Calculated properties

Compound, Space group, System, Functional, Result, experimental value
CoPtSi4, P4/mmm, -, DFT-r2SCAN, density 7.196 g/cm³; mean distance to the nearest neighbour 2.343 Å; mean distance from Co to its 8 nearest neighbours 2.315 Å; mean distance from Pt to its 8 nearest neighbours 2.485 Å, -
chalcopyrite CdSnP₂, I4̄2d, -, DFT-r2SCAN, density 4.766 g/cm³; mean distance to the nearest neighbour 2.536 Å; lattice constant a 5.934 Å; lattice constant c 11.60 Å; mean distance from the Sn site to its 4 nearest neighbours 2.522 Å, "density 4.86 g/cm³ (chalcopyrite, from lattice constants), a = 5.9, c = 11.52 Å"
HfS₂, Pbcn, -, DFT-r2SCAN, density 6.107 g/cm³; mean distance to the nearest neighbour 2.507 Å; lattice constant a 5.743 Å; lattice constant b 7.224 Å; lattice constant c 6.360 Å; mean distance from Hf to its 6 nearest neighbours 2.540 Å, "HfS2 (hexagonal, P-3m1): density 6.03 g/cm³ (theoretical density)"
ordered Fe₃Sn₀.₅Ge₀.₅, P4/mmm, -, DFT-r2SCAN, density 8.304 g/cm³; mean distance to the nearest neighbour 2.604 Å; lattice constant a 3.766 Å; lattice constant c 7.421 Å; mean distance from the Sn site to its 12 nearest neighbours 2.690 Å, -
Sn₃SeTe₂, P3̄m1, -, DFT-r2SCAN, density 6.264 g/cm³; mean distance to the nearest neighbour 3.103 Å; lattice constant a 4.408 Å; lattice constant c 10.87 Å; mean distance from the Sn site to its 6 nearest neighbours 3.126 Å, -
ordered Mg₂Si₀.₅Sn₀.₅, P4/mmm, -, DFT-r2SCAN, density 2.881 g/cm³; mean distance to the nearest neighbour 2.810 Å; lattice constant a 4.623 Å; lattice constant c 6.580 Å; mean distance from the Si site to its 8 nearest neighbours 2.797 Å, -
CaCu₃B₂, P6/mmm, -, DFT-r2SCAN, density 5.857 g/cm³; mean distance to the nearest neighbour 2.290 Å; lattice constant a 5.149 Å; lattice constant c 3.116 Å; mean distance from the Cu site to its 4 nearest neighbours 2.153 Å, -
LaFeNiSi2, I-4m2, -, DFT-r2SCAN, density 6.344 g/cm³; mean distance to the nearest neighbour 2.464 Å; lattice constant a 3.967 Å; lattice constant c 10.30 Å; mean distance from the Ni site to its 4 nearest neighbours 2.293 Å, -
Zn₄SeS₃F₄, P1, -, DFT-r2SCAN, density 3.537 g/cm³; mean distance to the nearest neighbour 2.012 Å; lattice constant a 5.949 Å; lattice constant b 6.259 Å; lattice constant c 6.545 Å; mean distance from Se to its 3 nearest neighbours 2.368 Å, -
Sn₂PbSi, P3m1, -, DFT-r2SCAN, density 6.028 g/cm³; mean distance to the nearest neighbour 2.685 Å; lattice constant a 4.493 Å; lattice constant c 14.90 Å; mean distance from the Pb site to its 4 nearest neighbours 2.819 Å, -
Sn₄PbGeSi₂, I4̄, -, DFT-r2SCAN, density 5.601 g/cm³; mean distance to the nearest neighbour 2.651 Å; lattice constant a 6.223 Å; lattice constant c 12.41 Å; mean distance from Ge to its 4 nearest neighbours 2.683 Å; mean distance from Pb to its 4 nearest neighbours 2.859 Å, -
HfCuGa₂, P4/mmm, -, DFT-r2SCAN, density 10.14 g/cm³; mean distance to the nearest neighbour 2.797 Å; lattice constant a 3.993 Å; lattice constant c 3.919 Å; mean distance from the Hf site to its 12 nearest neighbours 2.806 Å, -
SrZn₂SnGe, I4mm, -, DFT-r2SCAN, density 6.046 g/cm³; mean distance to the nearest neighbour 2.793 Å; lattice constant a 4.535 Å; lattice constant c 10.94 Å; mean distance from the Sn site to its 5 nearest neighbours 2.709 Å, -
Ca₃PdAs₄, Immm, -, DFT-r2SCAN, density 4.514 g/cm³; mean distance to the nearest neighbour 2.675 Å; lattice constant a 4.463 Å; lattice constant b 5.749 Å; lattice constant c 15.09 Å; mean distance from the Ca site to its first shell of neighbours 3.056 Å, -
CdScGaSe₂Te₂, C2, -, DFT-r2SCAN, density 4.736 g/cm³; mean distance to the nearest neighbour 2.540 Å; lattice constant a 8.737 Å; lattice constant b 11.43 Å; lattice constant c 6.210 Å; β of the conventional cell 133.6 °, -
CuAg2In, I4/mmm, -, DFT-r2SCAN, density 9.693 g/cm³; mean distance to the nearest neighbour 2.852 Å; lattice constant a 4.033 Å; lattice constant c 8.300 Å; mean distance from the Cu site to its 12 nearest neighbours 2.880 Å, -
ordered Hg₀.₂₅Cd₀.₇₅Te, Amm2, -, DFT-r2SCAN, density 6.162 g/cm³; mean distance to the nearest neighbour 2.839 Å; lattice constant a 4.644 Å; lattice constant b 9.279 Å; lattice constant c 13.11 Å; mean distance from the Hg site to its 4 nearest neighbours 2.848 Å, -
V2Ga, I4/mmm, -, DFT-r2SCAN, density 6.938 g/cm³; mean distance to the nearest neighbour 2.567 Å; lattice constant a 3.123 Å; lattice constant c 8.426 Å; mean distance from the Ga site to its 14 nearest neighbours 2.806 Å, -
ordered In₀.₆Ga₀.₄As₀.₈P₀.₂, R3m, -, DFT-r2SCAN, density 5.274 g/cm³; mean distance to the nearest neighbour 2.509 Å; lattice constant a 4.166 Å; lattice constant c 51.18 Å; mean distance from the P site to its 4 nearest neighbours 2.554 Å, -
NbAgNi₄, F4̄3m, -, DFT-PBEsol, density 9.824 g/cm³; mean distance to the nearest neighbour 2.487 Å; lattice constant a 6.653 Å; mean distance from the Ni site to its 6 nearest neighbours 2.352 Å, -
Ag₅H₄F, R3̄m, -, DFT-HSE06, density 8.229 g/cm³; mean distance to the nearest neighbour 2.144 Å; lattice constant a 3.170 Å; lattice constant c 39.13 Å; mean distance from the Ag site to its 6 nearest neighbours 2.262 Å, -
ordered LaCoSn₀.₅Si₀.₅, P4mm, -, DFT-r2SCAN, density 6.684 g/cm³; mean distance to the nearest neighbour 2.673 Å; lattice constant a 4.431 Å; lattice constant c 6.864 Å; mean distance from the Sn site to its 4 nearest neighbours 2.651 Å, -
ordered In₂S₀.₅Se₂.₅, C2/m, -, DFT-r2SCAN, density 5.730 g/cm³; mean distance to the nearest neighbour 2.683 Å; lattice constant a 17.00 Å; lattice constant b 3.931 Å; lattice constant c 8.006 Å; β of the conventional cell 106.2 °, -
Be3Cd3SeTe5, P3m1, -, DFT-r2SCAN, density 5.391 g/cm³; mean distance to the nearest neighbour 2.550 Å; lattice constant a 4.230 Å; lattice constant c 21.50 Å; mean distance from the Be site to its 4 nearest neighbours 2.516 Å, -
Zr₃Ti₃Ge₂As, P6̄2m, -, DFT-r2SCAN, density 6.553 g/cm³; mean distance to the nearest neighbour 2.690 Å; lattice constant a 7.041 Å; lattice constant c 3.762 Å; mean distance from the As site to its 9 nearest neighbours 2.661 Å, -
CaMn₂Sn₂, I4/mmm, -, DFT-PBEsol, density 5.957 g/cm³; mean distance to the nearest neighbour 2.772 Å; lattice constant a 4.301 Å; lattice constant c 11.67 Å; mean distance from the Ca site to its 16 nearest neighbours 3.489 Å, -
ZrRhBi, F-43m, +1% biaxial strain in the (001) plane, DFT-r2SCAN, density 10.07 g/cm³; mean distance to the nearest neighbour 2.785 Å; shortest distance from Rh to its first shell of neighbours 2.785 Å; longest distance from Rh to its first shell of neighbours 2.785 Å; strain normal to the (001) plane -0.858 %, -
HfW₂N₃, R32, -, DFT-r2SCAN, density 15.31 g/cm³; mean distance to the nearest neighbour 2.205 Å; lattice constant a 5.066 Å; lattice constant c 17.22 Å; mean distance from the Hf site to its 6 nearest neighbours 2.236 Å, -
K3AuSeS, R3c, -, DFT-r2SCAN, density 3.541 g/cm³; mean distance to the nearest neighbour 2.797 Å; lattice constant a 8.772 Å; lattice constant c 17.96 Å; mean distance from Se to its nearest neighbour 2.431 Å; mean distance from S to its nearest neighbour 2.318 Å, -
YNi, Pm3̄m, -, DFT-r2SCAN, density 6.420 g/cm³; mean distance to the nearest neighbour 2.916 Å; lattice constant a 3.367 Å; mean distance from the Ni site to its 8 nearest neighbours 2.916 Å, -
Sr₂Mg₂ZnAg₃Si₄, Cm, -, DFT-PBEsol, density 5.034 g/cm³; mean distance to the nearest neighbour 2.673 Å; lattice constant a 16.51 Å; lattice constant b 4.323 Å; lattice constant c 7.515 Å; β of the conventional cell 116.9 °, -
Al, P6/mmm, -, DFT-r2SCAN, density 2.719 g/cm³; mean distance to the nearest neighbour 2.670 Å; lattice constant a 4.562 Å; lattice constant c 2.743 Å; mean distance from the Al site to its first shell of neighbours 2.876 Å, "Al (cubic, Fm-3m): density 2.7 g/cm³ (293 K)"